Calculated properties

At the SevenNet-l3i5+D3(BJ) (machine-learned potential) level, orthorhombic C4H6N2S2Ge in #59 (remark: doubtful: it relaxed to a cell whose proportions differ from the given one's by over 8%) shows a formation energy of -0.06 eV/atom.
At the r2SCAN meta-GGA level, Pt5LiAg2 in I4/mmm shows a volume of 15.2 Å³/atom.
At the HSE12 level, monoclinic C4H4As8 in #14 shows a computed band gap of 0.98 eV.
At the rVV10 level, trigonal V3O4Se2 in #156 shows a computed band gap of 0.00 eV.
According to DFT-LDA, monoclinic NaHg2GaSe3S in #8 (remark: doubtful: it includes the strain energy of another functional's geometry) has a formation energy of -0.56 eV/atom.
According to DD-r²SCANH, hexagonal CaCdPH in #186 has a computed smallest direct gap of 2.608 eV.
According to OFR2, orthorhombic Mg3InTe4 in #65 (remark: doubtful: it includes the strain energy of another functional's geometry) has a formation energy of -0.73 eV/atom.
At the PBE0 level, HfZrSnS3Se3 in Cm shows an onset of strong absorption (10 per μm) of 2.657 eV, a reflectance at 589 nm of 27.67 %, a refractive index at 589 nm of 3.219, a refractive index at 193 nm of 2.870 and an extinction coefficient at 193 nm of 1.529.
According to PET-OMat-S (machine-learned potential), monoclinic Zr3VMoC5 in #8 has a shear modulus (Hill average) of 149.5 GPa, a Young's modulus (Hill average) of 370.7 GPa, a Poisson's ratio (Hill average) of 0.240, a longitudinal speed of sound in a polycrystal of 7.982 km/s, a transverse speed of sound in a polycrystal of 4.669 km/s and an elastic Debye temperature of 680.2 K.
According to DFT (PBEsol), orthorhombic Sc3Mn2IrSnGe2 in #38 has a lattice constant a of 4.095 Å, a lattice constant b of 11.40 Å, a lattice constant c of 6.546 Å, a density of 7.618 g/cm³, a mean distance to the nearest neighbour of 2.625 Å and a shortest distance from Ir to its first shell of neighbours of 2.558 Å.
At the DFT (PBEsol) level, tetragonal ordered GeS0.25Se0.75 in #123 shows a shear modulus (Hill average) of 49.88 GPa, a Young's modulus (Hill average) of 120.3 GPa, an elastic constant C11 of 131.8 GPa, an elastic constant C12 of 65.07 GPa, an elastic constant C13 of 7.23 GPa and an elastic constant C33 of 190.1 GPa.
At the MACE-MPA-0 (machine-learned potential) level, antifluorite Li2S in #225 shows a volume of 15.7 Å³/atom. Experiment gives it a volume of 15.62 Å³/atom (diffraction).
According to HSE06 hybrid DFT, Ag7AuGa2Sb in Cm (remark: doubtful: it includes the strain energy of another functional's geometry) has a formation energy of -0.02 eV/atom.
According to rVV10, triclinic C16H10ZnN4O2 in #2 (+1.2% uniaxial strain along [100]) has an energy relative to the unstrained cell of 0.029 meV/atom and a uniaxial stress, positive in tension of 0.034 GPa.
At the HSE06+D3 level, triclinic C16H11IO in #1 shows a lattice constant a of 4.096 Å, a lattice constant b of 6.484 Å, a lattice constant c of 12.80 Å, a density of 1.765 g/cm³ and a mean distance to the nearest neighbour of 1.180 Å.
At the r2SCAN meta-GGA level, tetragonal SrAu3Ga in #129 shows a density of states within about 0.2 eV of the Fermi level of 0.274 states/eV per atom.